Calculated properties

crystal	symmetry	case	theory	average volume per atom [Å³ per atom]	experimental value
KTaO3	Pm-3m	-	PBEsol	13	volume = 12.69 Å³/atom (298 K, diffraction)
C₂SiTa	I-42d	-	PET-OMAD-S (machine-learned potential)	12	-
AuPdSn₈	C222	-	PBEsol	24	-
BrClCsISn	P4/mmm	superlattice period 1 + 1	PBEsol	40	-
SSeTi	P-3m1	superlattice period 4 + 4	rev-vdW-DF2	20	-
Pb₂S₂SeSn₂Te	Pm	superlattice period 2 + 2	PET-MAD-S 1.6 (machine-learned potential)	29	-
BiNaSeTe	P3m1	superlattice period 1 + 1	PBE	38	-
BrClI₂K₄	P2₁/m	superlattice period 2 + 2	PET-OMAD-S+D3(BJ) (machine-learned potential)	35	-
BiPd₂Sn	P-6m2	-	PBE	22	-
Ni2Cu2AlIn	P3m1	1 + 1 superlattice	PET-OMat-S (machine-learned potential)	14	-
gallium arsenide	-	-	PBEsol	23	volume = 22.59 Å³/atom (diffraction)
AlInSb₂	R3m	-	PET-OMAD-S (machine-learned potential)	32	-
Cd₃SSe₂TeZn	Pm	superlattice period 3 + 3	Stillinger-Weber (force field)	27	-
Rh	Fm-3m	-	MACE-MPA-0 (machine-learned potential)	14	volume = 13.75 Å³/atom (diffraction)
cubic aluminum phosphide	-	-	PBEsol+D3(BJ)	20	-
MnPtTe2	Pmma	-	PET-OMat-S (machine-learned potential)	22	-